Computed values

SevenNet-l3i5 (machine-learned potential) run on Ta₂NbCo₃Ge₂Si (Amm2, #38) finished: volume = 14.0 Å3/atom
BLYP run on SnGeSi₁₈ (Cm, #8) finished: hole eff. mass (directional harmonic avg.) = 0.237 mₑ
DFT-PBE run on aluminum, film with its surfaces parallel to the (111) planes, ca. 12 Å thick, outermost aluminum exchanged for antimony (remark: doubtful: the k-mesh, or the interpolation on it, may be too coarse) finished: DOS within ~0.2 eV of EF = 0.413 states/eV per atom
DFT-PBEsol run on Ta2V3Si (P63/mmc), (10-10) surface, 4.2 Å film finished: average nearest-neighbor distance = 2.451 Å, separation of the film's two opposite outermost atomic planes = 2.864 Å, shortest interatomic contact = 2.136 Å
rSCAN run on SrNb₃C₆ (R3m, #160) finished: DOS within ~0.4 eV of EF = 0.353 states/eV per atom
PBE+D3(BJ) run on Sn₂SeS₃ (P-3m1, #164), freestanding sheet, 1-layer finished: electron affinity χ = 5.23 eV
DFT-PBEsol run on Ti₃O₂ (R-3c, #167), (10-11) slab, film 6.3 angstroms in thickness finished: work function = 2.98 eV
PBE+D3(BJ) run on In5GaTe2Se4 (Cm), sheet, 2 layers finished: cleavage energy = 0.32 J m⁻²
rVV10 run on Ge₃Si (P3m1, #156), point defect Al(Ge) (site 2 of 6), 1 out of 24 (remark: doubtful: it includes the strain energy of another functional's geometry) finished: substitution energy = 0.15 eV
PET-OMAD-S+D3(BJ) (machine-learned potential) run on Ga₄PAs₃ (Cm, #8) finished: volume = 21.3 Å3/atom
DFT-PBE run on zinc-blende GaSb (F-43m) finished: G_VRH = 29.07 GPa, aggregate Young's modulus Y (VRH) = 71.75 GPa, elastic modulus C11 = 72.93 GPa, elastic modulus C12 = 30.99 GPa, elastic modulus C44 = 36.17 GPa [experimental value: shear modulus 34.2 GPa (isotropic average of measured elastic constants), Young's modulus 76 GPa (cubic, 298 K), C11 88.4 GPa (at 298 K, from ultrasonic wave velocities), C12 40.33 GPa (cubic, single crystal, 298 K), C44 43.24 GPa (single crystal, 293 K, ultrasonic)]
DFT-PBEsol run on Cd₃Al₂SnO₈ (Cm, #8), point defect V(Al)× (site 2 of 2), simulation box of 28 atoms finished: mean outward relaxation of the nearest neighbours around the defect = 0.218 Å, largest atomic shift in the host crystal = 0.420 Å
PET-OMat-S (machine-learned potential) run on tungsten diarsenide (C2/m, #12) finished: volume = 17.4 Å3/atom
DFT-PBEsol run on Ba₂Cu₂PSb (P-6m2, #187), point defect Te(Sb), 1 out of 4 (remark: doubtful) finished: DOS within ~0.4 eV of EF = 0.299 states/eV per atom
PET-MAD-S 1.6 (machine-learned potential) run on HfO2 (Pbca), (001) surface, 15.3 Å film finished: specific surface energy = 1.87 J m⁻²
DFT-r2SCAN run on A15 Mo3Si (Pm-3n) (remark: doubtful: it includes the strain energy of another functional's geometry) finished: enthalpy of formation = -0.32 eV/atom [experimental value: formation enthalpy -118.4 kJ/mol (298 K, thermochemical tables)]
DFT-PBE run on Pb5SSe2Te2 (R3m), (010) surface, 4.4 Å film finished: ionization energy = 4.73 eV
HSE06@PBE run on In₂SeS (P6₃mc, #186), freestanding sheet, 2 ML finished: calculated smallest direct gap = 1.942 eV
DFT-PBEsol run on HfZrTi4V2Si8 (Cmmm) finished: average distance from Hf to its 12 nearest neighbors = 2.796 Å
PBE+D3(BJ) run on TaSnSe4 (P2/m), sheet, 1 layer finished: work function = 5.26 eV
rev-vdW-DF2 run on WSSe (P-3m1, #164), freestanding sheet, 1-layer (remark: doubtful) finished: electron affinity χ = 4.21 eV
DFT-r2SCAN run on La₂Ni₂Ga₃Al (Cmmm, #65), (100) slab, film 8.5 angstroms in thickness (remark: doubtful: it includes the strain energy of another functional's geometry) finished: specific surface energy = 1.37 J m⁻²
DFT-PBE run on alpha-lead orthovanadate, point defect In(Pb) (8-fold site), 1 out of 6 (remark: doubtful: the moment doesn't fit the electron count, so bands are partly filled on this k-mesh) finished: total magnetic moment per cell = 0.734 μB, largest local magnetic moment (spin contribution) = 0.403 μB
DFT-PBEsol run on SnPbGeSiO₈ (P2, #3) finished: average distance from Ge to its 6 nearest neighbors = 1.948 Å, average distance from Pb to its 6 nearest neighbors = 2.151 Å
DFT-PBEsol run on C40 VSi2 (P6422), (0001) surface, 6.3 Å film finished: work function = 4.21 eV [experimental value: VSi2 (P6222): work function 3.2 eV (298 K)]
DFT-PBE run on zirconia, film with its surfaces parallel to the (100) planes, ca. 9 Å thick, outermost zirconium exchanged for tin finished: calculated smallest direct gap = 0.578 eV
SevenNet-l3i5 (machine-learned potential) run on TiW6 (C2/m) finished: bulk modulus B = 270 GPa
DFT-r2SCAN run on hexagonal close-packed yttrium, (11-20) slab, film 5.4 angstroms in thickness (remark: doubtful: it includes the strain energy of another functional's geometry) finished: specific surface energy = 1.06 J m⁻²
DFT-PBEsol run on manganese silicon nitride (Pna2₁, #33), point defect Sb(Si), 1 out of 8 finished: total magnetic moment per cell = 1 μB, largest local magnetic moment (spin contribution) = 3.468 μB
AM05 run on zirconium disulfide (P2₁/c, #14), (001) slab, film 12.4 angstroms in thickness (remark: doubtful: it includes the strain energy of another functional's geometry) finished: specific surface energy = 0.85 J m⁻²
Stillinger-Weber (force field) run on CdHg₄Te₅ (I-4m2, #119) (remark: without LO-TO splitting) finished: highest Γ-point phonon frequency = 193 cm-1 [experimental value: Hg0.8Cd0.2Te (alloy, F-43m): highest zone-centre phonon 152 cm⁻¹ (film, 300 K, far-infrared reflectivity)]
DFT-PBEsol run on AlBN₂ (P3m1, #156), (11-20) slab, film 4.3 angstroms in thickness finished: average nearest-neighbor distance = 1.575 Å, separation of the film's two opposite outermost atomic planes = 3.065 Å, shortest interatomic contact = 1.430 Å